Calculated properties

Calculations on Ag6 As1 Ge6 Sb5 Se18 [P1, No. 1] with DFT (r2SCAN) yield a mass density of 5.77 g/cm3, a decomposition energy (negative if stable) of 44 meV atom⁻¹ and a cohesive energy Ec of 3.03 eV per atom.

With r²SCAN+rVV10, we obtain for Ge1 O3 Ti1 [R3m, No. 160] a net magnetization of 0.0 μB/atom.

Calculations on Ge4 Se1 [Immm, No. 71] (temperature: 300) with Boltzmann equation in r²SCAN yield a mean relative phonon linewidth at 300 K (r2SCAN) of 0.6 % and a coherence fraction κC/(κP + κC) at 300 K from r2SCAN BTE calculations of 1.50 %.

With DFT (r2SCAN), we obtain for B1 Cu3 S4 [P-43m, No. 215] a mass density of 4.37 g/cm3, a decomposition energy (negative if stable) of 6 meV atom⁻¹, a cohesive energy Ec of 4.11 eV per atom and a total density of states (TDOS) at EF of 0.51 per eV per atom.

Calculations on As1 Bi4 Mg5 Se15 Y15 [P4/mmm, No. 123] with r²SCAN+rVV10 yield a mass density of 5.85 g/cm3, a decomposition energy (negative if stable) of 133 meV atom⁻¹, a cohesive energy Ec of 4.80 eV per atom and a total density of states (TDOS) at EF of 0.33 per eV per atom.

Calculations on Hg1 Mg3 S4 [P-4m2, No. 115] with DFT (r2SCAN) yield a mass density of 3.55 g/cm3, a decomposition energy (negative if stable) of 36 meV atom⁻¹ and a cohesive energy Ec of 3.46 eV per atom.

Calculations on Ag2 Mg1 Se4 Sn1 [Pc, No. 7] with DFT (r2SCAN) yield an atomic volume of 27 Å³/atom.

Calculations on Co2 Mg1 P2 [I4/mmm, No. 139] with DFT (r2SCAN) yield a heat of formation of -0.6 eV per atom.

With hybrid DFT (HSE06), we obtain for ZnAlNOF6 [Pnma] a calculated minimum vertical gap between the valence and conduction bands of 4.36 eV.

With r²SCAN+rVV10, we obtain for As2 Mg1 [I4122, No. 98] a K0 of 44 GPa.

With DFT (r2SCAN), we obtain for rocksalt NaF [Fm-3m, No. 225] a calculated E_gap of 7.3 eV. Experiment gives NaF (Fm-3m) a band gap of 11.5 eV.

With DFT-PBEsol, we obtain for B5 C1 Mg3 [P-6m2, No. 187] a modulus of rigidity (G) of 125 GPa and a modulus of elasticity in tension of 298 GPa.

With AMSET without the carriers' screening of phonons (r²SCAN's bands fitted to HSE06's, with spin-orbit coupling), we obtain for Cu1 O1 Tl1 [I-4m2, No. 119] (temperature: 900, bands: hse06, carriers: electrons, doping: 19) an AMSET-calculated electron mobility μe at 900 K of 7 cm² V⁻¹ s⁻¹, an electron mobility μe at 900 K along the second-highest-mobility axis (AMSET) of 7 cm² V⁻¹ s⁻¹, a relative contribution of polar optical phonons to electron scattering in the pure crystal at 900 K of 99 %, a 1/τ_POP (electrons, pure crystal, 900 K) of 326.3 per ps, an AMSET-calculated mobility at 900 K for an electron concentration of 10¹⁹ cm⁻³ of 7 cm² V⁻¹ s⁻¹ and an AMSET n-type conductivity at 900 K for n = 10¹⁹ cm⁻³ of 11 S/cm.

Calculations on Ga1 P2 Rb6 [Ibam, No. 72] with DFT (r2SCAN) yield an atomic volume of 53 Å³/atom.

With r²SCAN+rVV10, we obtain for Sc2Cd2O [Fd-3m] an atomic volume of 20 Å³/atom.

Calculations on GaAlSi2As2 [P3m1] with r²SCAN+rVV10 yield a net magnetization of 0.0 μB/atom.

With r²SCANh, we obtain for As1 Na1 P2 S6 [P1, No. 1] an atomic volume of 24 Å³/atom.

With hybrid DFT (HSE06), we obtain for Al1 In1 O3 [R-3, No. 148] an atomic volume of 10 Å³/atom.

Calculations on B11 Be5 F1 La4 O27 [P1, No. 1] with DFT (r2SCAN) yield a K0 of 165 GPa.

Calculations on B12 Ge3 Sn1 [Ima2, No. 46] with DFT (r2SCAN) yield an atomic volume of 11 Å³/atom.

Calculations on a (010)-oriented surface of Cu4 Li5 S12 V3 [P222, No. 16] with DFT (r2SCAN) yield an E_surf of 0.2 J m-2.

With DFT (r2SCAN), we obtain for Na2BiSbS4 [P21/m] (remark: without LO-TO splitting) a highest optical phonon frequency at Γ of 289 cm-1.

Calculations on Cs1 Cu2 O2 Tl1 [Imm2, No. 44] with r²SCAN+U yield an atomic volume of 22 Å³/atom.

With DFT (r2SCAN), we obtain for a (120)-oriented surface of Co1 Ni4 [I4/m, No. 87] a WF of 4.4 eV.

With derived from displacements and Berry phases for the dielectric response (r²SCAN+U), we obtain for Cu2 Ge1 Na4 O8 Ti1 [P-1, No. 2] a frequency of the softest polar mode of 139 cm-1.

Calculations on ottemannite Sn2S3 [Pnma] with HSE06+D3 yield a net magnetization of 0.0 μB/atom.

With r²SCAN+rVV10, we obtain for Hf1 S6 Ti1 [Pm, No. 6] (temperature: 300) a largest eigenvalue of κ_lat (r2SCAN, phonon BTE, T = 300 K) of 14.51 W/(m K), a mean κ_lat at 300 K with no phonon–isotope scattering (r2SCAN phonon BTE) of 8.01 W/(m K), a four-phonon contribution to the total scattering rate of heat-carrying phonons at 300 K (BTE, r2SCAN) of 11.0 %, a phonon MFP at 50% of cumulative κL at 300 K from the Boltzmann transport equation with r2SCAN of 50.7 nm, a lattice thermal conductivity along the a axis at 300 K from the Boltzmann transport equation with r2SCAN of 7.85 W/(m K) and a b-axis lattice thermal conductivity at 300 K from the Boltzmann transport equation with r2SCAN of 14.51 W/(m K).

With DFT (r2SCAN), we obtain for Ac1 Ba1 O6 Sc1 Zr1 [P1, No. 1] a modulus of rigidity (G) of 80 GPa and a modulus of elasticity in tension of 205 GPa.

With DFT (r2SCAN), we obtain for a (100)-oriented surface of B1 C5 Y1 [Amm2, No. 38] an E_surf of 1.3 J m-2.

Calculations on As2 Se1 Th2 Y1 [Immm, No. 71] with r²SCAN+rVV10 yield a K0 of 100 GPa.

Calculations on Cu2 Ga2 Se1 Te3 [C2, No. 5] with r²SCAN+rVV10 yield a calculated E_gap of 0.7 eV.

Calculations on Ba1 O4 Sr1 Zn2 [Amm2, No. 38] with DFT (r2SCAN) yield a heat of formation of -2.3 eV per atom.